We ran r²SCAN on Ga5PBi2Sb2 (R3m) and found that its volume is 28.3 Å³ per atom.

We ran PBEsol on Ta2Co (I4/mcm) and found that its volume is 15.1 Å³ per atom. Experimentally, it has a volume of 15.49 Å³/atom (diffraction).

We ran LDA on TaSiSb (P4/nmm) and found that its volume is 17.7 Å³ per atom.

When SrCaZnBi2 (Cmc21) is calculated with HISS, the volume is 31.5 Å³ per atom.